When YMnO₃ (yttrium manganate) (space group P6₃cm, #185) is calculated with rev-vdW-DF2, the magnetic moment per atom is 0.27 Bohr magnetons per atom. Experimentally, YMnO3 (hexagonal, P63cm) has a saturation moment per atom of 0.04 μB (in a saturating field, average per Mn over oxygen-deficient strained film on Al2O3 with coexisting ferromagnetic and antiferromagnetic regions, SQUID magnetometry).
We ran rVV10 on Sc₂Al (space group P6₃/mmc, #194) and found that its magnetic moment per atom is 0.00 Bohr magnetons per atom.
When CsMnBr3 (space group P63/mmc) is calculated with r2SCAN+rVV10 (remark: in its own antiferromagnetic order), the magnetic moment per atom is 0.00 Bohr magnetons per atom.
We ran optB86b-vdW on C15 NbCr2 (space group Fd-3m) and found that its magnetic moment per atom is 0.00 Bohr magnetons per atom.
We ran HSE06+D3 on C14 ScFe₂ and found that its magnetic moment per atom is 1.32 Bohr magnetons per atom. Experiment gives it a net moment of 0.773 μB/atom (at 4 K, from magnetisation isotherms, on a powder).
When Mn₃Sn (space group P6₃/mmc, #194) is calculated with AM05 (remark: in its own antiferromagnetic order), the magnetic moment per atom is 0.00 Bohr magnetons per atom.
We ran r2SCAN0 on Eu (space group Im-3m) (remark: in its own antiferromagnetic order) and found that its magnetic moment per atom is 0.00 Bohr magnetons per atom.
We ran vdW-DF3-opt2 on ferberite (ferrous tungstate) (space group P2/c, #13) (remark: in its own antiferromagnetic order) and found that its magnetic moment per atom is 0.00 Bohr magnetons per atom.